## Cr6O (P-31m)
hybrid DFT (HSE06) results
formation energy: 0.95 eV per atom

## barium vanadium nickel phosphide (BaVNiP2) (No. 119)
optB88-vdW results
net magnetic moment: 0.19 μB per atom

## NbWCr2 (Fm-3m)
DFT (r2SCAN) results
volume: 14.1 Å³ per atom

## intermetallic AuInSn2 (No. 99)
DFT (r2SCAN) results
calculated band gap: 0.00 eV

## scandium iron oxide (ScFeO3) (No. 38)
optB88-vdW results
remark: not the ground state
density of states within about 0.2 eV of the Fermi level: 0.370 states/eV per atom
spin polarisation near the Fermi level: -42.19 %
largest spin moment on one atom: 3.386 μB
measured: ScFeO3 (R3c): ordered moment = 3.71 μB (for Fe, 5 K, neutron powder diffraction)

## copper oxide (CuO) (No. 131), -1.6% uniaxial strain along [100]
PET-MAD-S 1.6 (machine-learned potential) results
lowest optical phonon at the zone centre (negative if imaginary): 168.1 cm⁻¹

## GaAl4N2As3 (R3m), +0.75% biaxial strain in the (0001) plane
DFT (r2SCAN) results
remark: without LO-TO splitting
highest zone-center phonon frequency: 717 cm⁻¹

## Cu2HgSiS4 (No. 121)
hybrid DFT (HSE06) results
volume: 19.5 Å³ per atom